Simulation summary

When Cu2HfSTe2 (space group C2/m) is calculated with HISS+SOC, the theoretical band gap is 1.11 eV.

When Al₂BaGe₂ (space group I4/mmm) is calculated with DFT (PBEsol), the theoretical band gap is 0.00 eV.

When PtTi₃ (space group Pm3̄n) is calculated with SevenNet-0 (machine-learned potential), the volume is 16.0 Å³/atom. When it is measured, the volume is 15.91 Å³/atom (diffraction).

We ran LAK on BiHgRbBr₅Cl (space group P1) (remark: doubtful: it includes the strain energy of another functional's geometry) and found that its energy of mixing from RbHgBiBr6 and RbHgBiCl6 in the P312 structure is -2.428 meV/atom.

We ran M06-SX on Sr₂BN₂H (space group R3̄m) and found that its theoretical smallest direct gap is 4.238 eV.

When ZrCs₂Br₅I (space group I4mm) is calculated with hybrid DFT (HSE06), the formation energy is -1.83 eV/atom.

When RuMnTi₂ (space group Fm3̄m) is calculated with DFT (r2SCAN) (remark: doubtful), the density of states within about 0.2 eV of the Fermi level is 0.643 states/eV per atom, the mean Fermi velocity is 4.059 10⁵ m/s, the spin polarisation near the Fermi level is -68.95 % and the largest spin moment on one atom is 1.826 μB.

We ran hybrid DFT (HSE06) on half-Heusler TiPtGe (space group F-43m) (-1% uniaxial strain along [001]) (remark: without LO-TO splitting) and found that its highest zone-center phonon frequency is 257 cm-1.